Calculated properties

Q: What does DFT-PBE give for monoclinic HfSi4C5 in Cm?
A: The crystal density is 5.065 g/cc, the average nearest-neighbor distance ⟨dNN⟩ is 1.917 Å, the a-axis length is 10.59 Å, the length of lattice vector b is 3.174 Å, the unit-cell parameter c is 7.882 Å and the angle β between the conventional lattice vectors a and c is 119.7 deg.

Q: What does DFT-r2SCAN give for tetragonal ThPd2Si2 in I4/mmm (+2.4% biaxial strain parallel to (001), zero out-of-plane strain)?
A: The average DOS within approximately ±0.2 eV of the Fermi level is 0.424 states/eV per atom, the total energy per atom referenced to zero strain is 19.15 meV/atom and the mean in-plane stress σ∥ (positive = tensile) is 6.796 GPa.

Q: What does LAK give for orthorhombic ZrAg5Sn2 in Pmm2?
A: The average DOS within approximately ±0.2 eV of the Fermi level is 0.433 states/eV per atom.

Task: estimate the PET-OMAD-S+D3(BJ) (machine-learned potential) result for Mo2Se3Te in P3m1 (-1% biaxial strain in the (0001) plane).
Answer: lowest q = 0 optical phonon frequency ν_opt (minus sign if imaginary) 33.55 cm⁻¹

Task: estimate the r²SCAN+rVV10 result for orthorhombic AlB5N3P3 in Amm2 (at 1.5 gigapascals).
Answer: atomic volume 12.0 Å^3/atom

Q: What does PET-OMat-S+D3(BJ) (machine-learned potential) give for monoclinic Mo2S3Se in P21/m (+1.5% axial strain in the [010] direction)?
A: The total energy per atom referenced to zero strain is 2.162 meV/atom and the σ_uniaxial (tensile > 0) is 2.555 GPa.

Task: estimate the DFT-PBE result for tetragonal cadmium indium selenide (CdIn2Se4) in I-4m2.
Answer: calculated VBM–CBM gap 0.00 eV
When CdIn2Se4 (P-42m) is measured, the band gap is 1.55 eV (photocurrent spectral response in a photoelectrochemical cell).

Task: estimate the LAK result for monoclinic Sc5In2GaN8 in Cm.
Answer: calculated minimum direct energy gap 1.715 eV

Q: What does PET-OMat-S (machine-learned potential) give for 2H-silver ((0001)-plane biaxial strain: +0.75%) (remark: without LO-TO splitting)?
A: The highest Γ-point phonon frequency is 160 cm⁻¹.

Q: What does DFT-PBEsol give for RbGeBrI2 in Cm?
A: The electron band mass is 0.24 m_0.

Q: What does rVV10 give for trigonal Ga4TeSe3 in P3m1 (+2.25% [11-20] uniaxial strain, lateral dimensions fixed)?
A: The total energy per atom referenced to zero strain is 3.108 meV/atom and the σ_uniaxial (tensile > 0) is 1.590 GPa.

Task: estimate the rev-vdW-DF2 result for BiFeO3 in P4mm (at 1 GPa).
Answer: atomic volume 13.0 Å^3/atom
Experimentally, BiFeO3 (R3c) at ambient pressure has a volume of 12.46 Å³/atom (298 K, diffraction).

Task: estimate the DFT-r2SCAN result for cubic Sc3AlN4 in P-43m (-0.75% axial strain in the [110] direction).
Answer: directionally averaged hole effective mass (harmonic mean) 1.950 m_0, total energy per atom referenced to zero strain 0.409 meV/atom and σ_uniaxial (tensile > 0) -1.164 GPa

Task: estimate the DFT-PBEsol result for CsCl-type TiRu ((111)-plane biaxial strain: +3.6%).
Answer: atomic volume 14.7 Å^3/atom
Measurements on unstrained TiRu (Pm-3m) find a volume of 14.47 Å³/atom (diffraction).

Task: estimate the DFT (LDA) result for tetragonal GeGa2Te4 in I-4m2 (remark: without LO-TO splitting).
Answer: highest Γ-point phonon frequency 164 cm⁻¹

Task: estimate the PET-MAD-S 1.6 (machine-learned potential) result for orthorhombic TiPtSi in Pnma (with the lattice vectors of ZrPtSi).
Answer: bulk modulus B 132 GPa